First-principles data

compound & space group & system & method & remark & result & experiment \\
\hline
In3N2P & Cmc21 & - & SCAN+rVV10 & - & electron effective mass 0.04 m0 & - \\
ErIrSi3 & I4mm & +0.8% uniaxial strain along [001] & DFT-r2SCAN & - & V/N 17.0 Å³/atom & - \\
Si2S3Se & P1 & P1 order & rev-vdW-DF2 & - & ΔH$_f$ -0.64 eV per atom & - \\
BaAl$_2$HfO$_6$ & R$\bar{3}$ & - & DFT-r2SCAN & - & mass density 5.418 g/cc; average nearest-neighbor distance 1.989 angstrom; a-axis length 5.119 angstrom; c 18.87 angstrom; ⟨d$_{NN}$⟩ (Al site, 3-fold coordination) 1.890 angstrom & - \\
HfSe$_3$ & P2$_1$/m & biaxial ε$_∥$ = -3%, (001) plane & r2SCAN+D3(BJ) & - & V/N 22.4 Å³/atom & - \\
Sc4Pd2AgIn & R-3m & -1% biaxial strain in the (11-20) plane & DFT-r2SCAN & - & c 23.33 angstrom; mass density 6.603 g/cc; average nearest-neighbor distance 2.865 angstrom; shortest center-to-vertex distance in the Sc coordination polyhedron 2.827 angstrom; maximum first-shell Sc–neighbour separation r$_{max}$ 3.380 angstrom; relative change in the (11$\bar{2}$0) interplanar spacing 1.030 % & - \\
Cu$_2$CdGeS$_2$Te$_2$ & Ama2 & - & DFT-r2SCAN & - & ΔH$_f$ -0.30 eV per atom & - \\
HfTiMo$_2$O$_{10}$ & P$\bar{1}$ & +2.4% [001] uniaxial strain, lateral dimensions fixed & SevenNet-l3i5 (machine-learned potential) & - & energy relative to the unstrained structure 6.390 meV per atom; uniaxial stress (tension positive) 5.049 GPa & - \\
Ge$_3$Si$_3$C$_2$ & Pm & biaxial ε$_∥$ = +0.5%, (001) plane & AM05 & - & density of states N(E) averaged over approximately E$_F$ ± 0.2 eV 0.162 states/eV per atom & - \\
Hf$_2$FeN & P6$_3$/mmc & - & DFT-PBEsol & doubtful & magnetocrystalline anisotropy K per atom (K > 0 for an easy axis) 0.049 meV per atom; MAE per unit volume (positive for easy-axis anisotropy) 0.574 MJ/m³ & - \\
Sr$_2$Co$_2$In & Immm & spins antiparallel between neighbouring (001) planes & r2SCAN+rVV10 & - & V/N 24.8 Å³/atom & - \\
C10H14FeN4O12 & P-1 & at 2 GPa & rVV10 & - & lowest ω$_{opt}$(Γ) (< 0 if imaginary) 65.66 cm^-1 & - \\
AuSnSb & F$\bar{4}$3m & - & DFT-HSE06 & doubtful: it includes the strain energy of another functional's geometry & energy per atom referenced to the P$\bar{4}$3m structure -20.91 meV per atom & - \\
Ba$_2$ScBiSn$_2$O$_9$ & Cmmm & - & DFT-r2SCAN & - & V/N 13.9 Å³/atom & - \\
AuVF$_6$ & R$\bar{3}$ & - & DFT-PBEsol & - & ΔH$_f$ -2.09 eV per atom & - \\
TmIn3 & Pm-3m & - & rMS-RPBEl & - & V/N 24.6 Å³/atom & volume 23.72 Å³/atom (diffraction) \\
HfCuPb & Pnma & biaxial ε$_∥$ = -2%, (100) plane & MACE-MPA-0 (machine-learned potential) & doubtful: it relaxed to a cell whose proportions differ from the given one's by over 8% & energy relative to the unstrained structure 8.197 meV per atom; mean in-plane stress σ$_∥$ (positive = tensile) -3.332 GPa & - \\
Ba$_2$NiP$_2$ & I4/mmm & - & DFT-PBEsol & doubtful: the average over energy may be far from the value at the Fermi level itself, and can even change the other way & density of states N(E) averaged over approximately E$_F$ ± 0.2 eV 0.857 states/eV per atom & - \\
Pt2Si3 & P-3m1 & - & DFT-PBEsol & without LO-TO splitting & highest optical phonon frequency at Γ 320 cm^-1 & - \\
InAg$_2$Sb & P4/mmm & - & DFT-HSE06 & - & computed energy band gap 0.00 eV & - \\
SrO$_2$ & Pnma & - & DFT-HSE06 & - & reflectivity at 589 nm 6.323 %; refractive index at a wavelength of 589 nm 1.672; extinction coefficient at 589 nm 0.000; refractive index at a wavelength of 193 nm 1.851; extinction coefficient at 193 nm 0.155 & - \\
C6H8O4 & P1 & at 4 GPa & rVV10 & doubtful & electron effective mass 2.43 m0 & - \\
MnNi$_2$Al$_3$ & P4/mmm & - & PBEsol+DMFT & - & largest long-lived d-shell local moment in the paramagnetic state 2.544 μ_B; largest unscreened (instantaneous) d-shell local moment 2.961 μ_B & - \\
ZnWN$_2$ & P6$_3$/mmc & - & DFT-r2SCAN & - & orientationally averaged effective hole mass (harmonic average) 0.647 m0; Hill shear modulus 126.3 GPa; VRH Young's modulus 330.8 GPa; stiffness matrix element C11 582.2 GPa; stiffness matrix element C12 209.8 GPa & - \\